formula & space group & case & theory & remark & electron affinity χ [eV] & measured \\
\hline
MgZn₅O₆ & C2/m & (100)-oriented surface, 6.4 Å slab & DFT (PBEsol) & - & 4.2 & - \\
ThTlTe₂Br & P2₁/m & (010)-oriented surface, 8.9 Å slab & N12 & - & 3.6 & - \\
Mo₂SSeTe₂ & C2/m & nanosheet, thickness 1 layer & rev-vdW-DF2 & doubtful & 4.7 & - \\
ReSTe & P1̄ & nanosheet, thickness 1 layer & HSE06+D3 & - & 3.8 & - \\
Ca₂H₃Br & P3̄m1 & (101̄0)-oriented surface, 10.0 Å slab & DFT (PBEsol) & - & 1.4 & - \\
FeCN₂ & P6₃/mmc & (112̄0)-oriented surface, 6.1 Å slab & r2SCAN meta-GGA & not the ground state; doubtful & 4.1 & - \\
Cu2SnS3 & Fdd2 & (010) surface, 11.4 Å film & r2SCAN+SOC & - & 4.7 & - \\
Sn₂TeSe₆ & C2/m & nanosheet, 2L & rVV10 & - & 5.4 & - \\
KLiCu₂Br₄ & I222 & (001)-oriented surface, 4.2 Å slab & PBEsol+D3(BJ) & - & 2.7 & - \\
SnS & I4/m & (100) surface, 11.1 Å film & r2SCAN meta-GGA & - & 3.8 & SnS (orthorhombic (GeS-type, Pnma)): electron affinity 3.78 eV ((100) face, photoemission plus optical absorption) \\
CsAlSe₂ & C2/c & (100)-oriented surface, 10.6 Å slab & DFT-LDA & - & 2.8 & - \\
InGa₄AsSb₄ & R3m & (112̄0)-oriented surface, 8.6 Å slab & DFT-LDA & - & 4.1 & - \\
SrHN & I4mm & (110)-oriented surface, 7.9 Å slab & r2SCAN+SOC & doubtful: this method may have relaxed the cell to another structure than the given one & 1.1 & - \\
RbNaHg₂Br₆ & R3̄ & (112̄0)-oriented surface, 10.7 Å slab & mTASK & - & 3.3 & - \\
Cd₂ZnWO₆ & P2₁/c & (010)-oriented surface, 11.0 Å slab & DFT (PBEsol) & - & 4.6 & - \\
SrP2 & P21/c & (001) surface, 5.9 Å film & DFT (PBEsol) & - & 3.2 & - \\